Simulation summary

Within DFT (PBEsol), GeHfO4 (P-6m2, No. 187) is found to have an electron effective mass of 0.78 electron masses.

BiSbSe3 (R3m, No. 160) was studied in PBE+D3(BJ), where its shear modulus (Hill average) equals 25.33 GPa, its Young's modulus (Hill average) equals 62.77 GPa, its elastic constant C11 equals 89.82 GPa, its elastic constant C12 equals 24.35 GPa, its elastic constant C13 equals 25.34 GPa and its elastic constant C33 equals 47.36 GPa.

Within DFT (PBEsol), CuScF4 (R-3m, No. 166) is found to have a formation energy of -2.8 eV per atom.

Within EAM (force field), β-Ti3Au (+0.8% biaxial strain in the (001) plane) (remark: without LO-TO splitting) is found to have a highest zone-center phonon of 376 cm⁻¹.

Within SevenNet-0 (machine-learned potential), CsCu2I3 (Cmcm, No. 63) (remark: doubtful: it relaxed to a cell whose proportions differ from the given one's by over 8%) is found to have a formation energy of -0.8 eV per atom.

Within DFT (PBE), Ti4Co5Pt (P4/mmm, No. 123) (+3% biaxial strain in the (001) plane) is found to have a strain normal to the (001) plane of -2.467 %.

Within r2SCAN meta-GGA, SnGePb6 (P-42m, No. 111) is found to have a volume of 39 Å³ per atom.

Within HSE06@PBE, KLaSn2O6 (P4/mmm) is found to have a calculated band gap of 3.3 eV.

2H-tungsten ditelluride (-4.5% biaxial strain in the (0001) plane) was studied in rev-vdW-DF2, where its energy relative to the unstrained cell equals 56.15 meV/atom and its mean in-plane stress, positive in tension equals -8.183 GPa.

Within DFT (PBE), beta-copper(I) chloride (+0.5% biaxial strain in the (0001) plane) is found to have a lattice constant a of 3.850 Å, a lattice constant c of 6.308 Å, a density of 4.061 g/cm³, a mean distance to the nearest neighbour of 2.349 Å, a shortest distance from Cu to its first shell of neighbours of 2.349 Å and a longest distance from Cu to its first shell of neighbours of 2.364 Å. As measured, unstrained CuCl (phase not stated) has a density of 4.14 g/cm³ (cubic crystals). As measured, unstrained CuCl (wurtzite, P63mc) has a = 3.91, c = 6.42 Å (high-temperature phase).

An isolated sheet of chromium(III) oxychloride (CrOCl) (+0.8% biaxial strain in its plane) was studied in DFT (PBEsol), where its electron affinity equals 5.0 eV.

Within DFT (PBEsol), HfZrN2 (P4/nmm, No. 129) is found to have a volume of 12 Å³ per atom.

Fe3Ni2 (C2/m, No. 12) (-1.5% uniaxial strain along [001]) was studied in DFT (PBE), where its volume equals 11 Å³ per atom.

Si2CN4 (Aea2) (+3.6% biaxial strain in the (001) plane) was studied in PBE+D3(BJ), where its hole mass (harmonic mean over directions) equals 1.596 m_e.

An isolated sheet of W3S4Se2 (-3% uniaxial strain along a shortest lattice vector) was studied in DFT (PBE) (remark: doubtful), where its ionization energy equals 5.1 eV.

Al2PSb (P-4m2) was studied in DFT (PBEsol), where its density equals 3.494 g/cm³, its mean distance to the nearest neighbour equals 2.473 Å, its lattice constant a equals 4.106 Å, its lattice constant c equals 5.828 Å and its mean distance from the P site to its 4 nearest neighbours equals 2.424 Å.

hexagonal cadmium sulfide was studied in DFT (PBE) (remark: doubtful), where its static dielectric constant equals 10. When it is measured, the static permittivity is 8.9 (hexagonal, single crystal).

manganese sulfide (MnS) (P63/mmc, No. 194) was studied in DFT (PBEsol), where its density equals 5.387 g/cm³, its mean distance to the nearest neighbour equals 2.377 Å, its lattice constant a equals 3.303 Å, its lattice constant c equals 5.678 Å and its mean distance from the S site to its 6 nearest neighbours equals 2.377 Å. When MnS (α, Fm-3m) is measured, the density is 3.99 g/cm³ (pycnometry).

HfVSiGe (Pmm2) (on the lattice of TiVSiGe) was studied in DFT (PBE), where its calculated band gap equals 0.0 eV.

Within DFT (PBEsol), InAl3O6 (R3, No. 146) is found to have a hole mass (harmonic mean over directions) of 2.116 m_e.

Within DFT-LDA, RhNiCu (I4mm, No. 107) (+2% biaxial strain in the (001) plane) is found to have a density of states within about 0.2 eV of the Fermi level of 1.630 states/eV per atom, a mean Fermi velocity of 2.279 10⁵ m/s, a spin polarisation near the Fermi level of -20.48 % and a largest spin moment on one atom of 0.467 μB.

TaMoS4 (P-6m2) was studied in DFT-LDA, where its lowest optical phonon at the zone centre (negative if imaginary) equals 32.12 cm⁻¹.

Mg2GeSnO6 (Cc) (+1% biaxial strain in the (100) plane) was studied in DFT (PBE), where its volume equals 13 Å³ per atom.

Within SCAN, CoB (Pnma) (remark: doubtful) is found to have a density of states within about 0.2 eV of the Fermi level of 0.168 states/eV per atom.

Within DFT (PBE), matlockite-type barium hydride bromide (on the lattice of BaFBr) is found to have a calculated smallest direct gap of 3.232 eV.

Within DFT (PBEsol), TaVSe5 (I4mm) (at 1.5 GPa) is found to have a volume of 35 Å³ per atom.

Within revPBE, fcc copper is found to have a volume of 12 Å³ per atom. In experiments on it, the volume is 11.81 Å³/atom (diffraction).

Within PET-OMAD-S (machine-learned potential), orthorhombic ZnSiN2 (Pna21) (+3% uniaxial strain along [010]) is found to have a volume of 10 Å³ per atom.

Within DFT (PBE), Ga2NAs (P-4m2, No. 115) (+0.75% shear strain between [001] and [110]) is found to have a calculated band gap of 0.0 eV.

Within PET-OMat-S (machine-learned potential), Co3Ir2Si10 (R-3m, No. 166) (-1.6% biaxial strain in the (010) plane) is found to have an energy relative to the unstrained cell of 5.218 meV/atom and a mean in-plane stress, positive in tension of -3.814 GPa.

Fe3Co3Ga2C (P4mm, No. 99) (+1% biaxial strain in the (001) plane, other dimensions held) was studied in DFT (PBE), where its mean distance to the nearest neighbour equals 2.193 Å, its shortest distance from Co to its first shell of neighbours equals 1.894 Å and its longest distance from Co to its first shell of neighbours equals 1.905 Å.

TiVCSi (R3m, No. 160) was studied in r2SCAN meta-GGA, where its density of states within about 0.2 eV of the Fermi level equals 0.793 states/eV per atom and its mean Fermi velocity equals 2.889 10⁵ m/s.